Computed values

DFT-LDA gives an atomically thin sheet of orthorhombic GeS (space group Pnma, #62) (3 layers) a calculated bandgap energy of 1.28 eV. In the lab, GeS (Pnma) shows a band gap of 1.6 eV (nanostructure, 60 layers, absorption edge).